First-principles data

Bi2Sb2Se3Te3 (No. 44)
functional: DFT-PBEsol
heat of formation: -0.06 eV per atom

Al4CO4 (No. 36)
functional: v2-sregTM
computed energy gap: 3.88 eV

NaLaIn2I6 (No. 146)
functional: PET-OMat-S (machine-learned potential)
remark: without LO-TO splitting
top zone-centre optical mode: 126 1/cm

Mg2SnCdSe4 (C2/m)
functional: GW (G0W0 from r2SCAN)
computed min. direct gap: 2.307 eV

KRhGeS4 (Imma), on the lattice of AgRhGeS4
functional: DFT-r2SCAN
median energy of optical excitations: 4.608 eV

Ta2IrGe2 (P4/mbm)
functional: DFT-PBEsol
average DOS within approximately ±0.2 eV of the Fermi level: 0.790 states/eV per atom

RbCuF6 (No. 148), in the RbAuF6 lattice
functional: GW (G0W0 from r2SCAN)
computed min. direct gap: 4.349 eV

AgSi2Bi2As (No. 9)
functional: DFT-r2SCAN
volume: 28.0 Å³/atom

Bi5As4Se (No. 71)
functional: SCAN
average DOS within approximately ±0.2 eV of the Fermi level: 0.385 states/eV per atom

Y2Ag2Al3 (C2/m)
functional: vdW-DF3-opt2
computed energy gap: 0.00 eV

Ba2SnTe3 (No. 164)
functional: DFT-r2SCAN
bulk elastic modulus: 34 GPa

CaSnC2O6 (R-3), -1.5% biaxial strain in the (0001) plane
functional: DFT-PBEsol
hole effective mass (harmonic mean over directions): 2.414 m0
elastic strain energy: 2.044 meV/atom
average in-plane stress (tensile positive): -1.532 GPa

SrCaSnGeSe4 (No. 1)
functional: TM
remark: doubtful: it includes the strain energy of another functional's geometry
heat of formation: -1.15 eV per atom

Al8SiCN4S2 (No. 38), uniaxial strain ε = -3% along [100]
functional: DFT-r2SCAN
average DOS within approximately ±0.4 eV of the Fermi level: 0.106 states/eV per atom
elastic strain energy: 7.848 meV/atom
axial stress under uniaxial loading (tensile positive): -5.374 GPa

Ti3Co3Al2 (No. 155)
functional: DFT-HSE06
heat of formation: -0.15 eV per atom

La4AgSe7 (No. 12)
functional: DFT-HSE06
average DOS within approximately ±0.4 eV of the Fermi level: 0.041 states/eV per atom

Mg3Hg4Se2Te5 (R3m), +0.8% uniaxial strain along [0001]
functional: DFT-HSE06
computed energy gap: 0.55 eV

InSb3S2Se2Te2 (No. 8)
functional: rev-vdW-DF2
volume: 27.9 Å³/atom

SnZn4Se5 (No. 139)
functional: DFT-r2SCAN
ρ: 6.282 g/cm3
average nearest-neighbour interatomic distance: 2.620 Å
lattice parameter along the a axis: 3.895 Å
cell length c: 27.01 Å
average distance from the Sn site to its 6 nearest neighbors: 2.785 Å

Pd3CoPtNi5 (No. 6), biaxially strained by +3% in the (001) plane, cell otherwise fixed
functional: SevenNet-l3i5 (machine-learned potential)
elastic strain energy: 29.65 meV/atom
average in-plane stress (tensile positive): 11.22 GPa

NaCdCO3F (No. 187)
functional: DFT-PBEsol
remark: without LO-TO splitting
top zone-centre optical mode: 1441 1/cm

ScTa2In3 (No. 65)
functional: DFT-r2SCAN
volume: 20.2 Å³/atom

PuIn3 (No. 221)
functional: PBEsol+SOC
magnetic moment per atom: 0.00 Bohr magnetons per atom

LiH4PCO3 (No. 14), uniaxial strain ε = -1.2% along [010]
functional: r2SCAN+D3(BJ)
volume: 9.6 Å³/atom
measured: unstrained LiH4PCO3 (P21/c): volume 9.95 Å³/atom (85 K, diffraction)

Pt3TeS3Se2 (P3m1), -1% biaxial strain in the (0001) plane
functional: r2SCAN+D3(BJ)
average DOS within approximately ±0.2 eV of the Fermi level: 0.118 states/eV per atom
elastic strain energy: 2.173 meV/atom
average in-plane stress (tensile positive): -1.774 GPa

Sr2Pt6Sn (C2/m)
functional: SOGGA11
volume: 20.2 Å³/atom

SnTe (Pnma), +3.6% shear strain between [010] and [001]
functional: r2SCAN+rVV10
computed min. direct gap: 0.717 eV
measured: unstrained SnTe (NaCl type, Fm-3m): band gap 0.18 eV (300 K)

fcc Fe
functional: AM05
volume: 11.3 Å³/atom
measured: volume 11.89 Å³/atom (diffraction)

Ti2V4MoWGe4 (No. 8)
functional: BEEF-vdW
average DOS within approximately ±0.4 eV of the Fermi level: 0.716 states/eV per atom

BaCoO2 (No. 129)
functional: PBEsol+SOC
remark: not the ground state
magnetic moment per atom: 0.74 Bohr magnetons per atom

Pd4Cu3Sn2 (No. 12)
functional: optB88-vdW
average DOS within approximately ±0.2 eV of the Fermi level: 0.283 states/eV per atom

Na3TaSe4 (No. 121)
functional: PET-OMAD-S (machine-learned potential)
volume: 31.8 Å³/atom